{"formula": "LaCu₂Sn₂", "sg": "P4/nmm", "xc": "DFT-PBE", "atomic volume [Å3/atom]": 21.9, "experiment": "volume = 20.94 Å³/atom (diffraction)"}
{"formula": "tetrataenite (NiFe)", "case": "(110)-oriented surface, 8.7 Å slab", "xc": "DFT-PBEsol", "average nearest-neighbor distance ⟨dNN⟩ [Å]": 2.440, "slab thickness between the outermost nuclei [Å]": 6.965, "closest atom–atom distance [Å]": 2.423}
{"formula": "Mg₃Zn₂O₅", "sg": "Immm", "case": "(001)-oriented surface, 22.7 Å slab", "xc": "PBE0@PBE", "E_vac − E_CBM [eV]": 3.92}
{"formula": "Ni₂Cu₃", "sg": "R-3m", "case": "(10-11)-oriented surface, 4.3 Å slab", "xc": "DFT-PBEsol", "surface energy per unit area [J m⁻²]": 2.30}
{"formula": "NaSnN", "sg": "P6₃mc", "case": "In on the Sn site (In_Sn), site fraction 1/8", "xc": "DFT-PBEsol", "cell spin magnetic moment [μB]": 0.999, "largest local spin magnetic moment μ_spin [μB]": 0.171}
{"formula": "BaSi₂", "sg": "P6/mmm", "case": "neutral Si self-interstitial (Siᵢ), 36 atoms/cell", "xc": "DFT-PBEsol", "average DOS within approximately ±0.4 eV of the Fermi level [states/eV per atom]": 0.524}
{"formula": "orthorhombic PdSe₂", "sg": "Pbca", "case": "neutral vacant Se site (Va_Se), supercell size: 24 atoms, chemical potential limit: Pd-rich", "xc": "optB88-vdW", "remark": "doubtful: it includes the strain energy of another functional's geometry", "defect formation energy [eV]": 0.87}
{"formula": "beta-SiC", "case": "(110)-oriented surface, H-capped slab of thickness 7.7 Å", "xc": "HSE06@PBE", "computed electronic band gap [eV]": 3.04, "experiment": "bulk SiC (β (cubic, 3C), F-43m): band gap = 2.3 eV"}